Calculated properties

Formula & Space group & Case & observed & Method & Computed band-gap energy [eV] \\
\hline
Te & - & (100) film, about 11 Å thick, with Se for the outermost Te & - & DFT-PBEsol & 0.00 \\
Cs5Sr2Sb3 & I4/mmm & (100) surface, 5.9 Å film & - & DFT-r2SCAN & 0.58 \\
Ti$_2$CN(110) & P4/mmm, no. 123 & 8.6 Å thick layer & - & DFT (LDA) & 0.00 \\
ScZnGaO4 & R3m & - & - & DFT-HSE06 & 3.44 \\
Na$_6$AuCuO$_4$ & Cmmm, no. 65 & - & - & HSEsol & 2.96 \\
NiSi$_2$ & - & film with its surfaces parallel to the (111) planes, ~12 Å thick, outermost Si replaced by Ti & - & revPBE & 0.00 \\
orthorhombic GeS & - & isolated sheet, 4-layer stack & GeS (Pnma): band gap = 1.6 eV (nanostructure, 60 layers, absorption edge) & HSE06@PBE & 1.90 \\
NaLiNb$_2$O$_6$ & R3, no. 146 & - & - & r2SCAN+rVV10 & 4.44 \\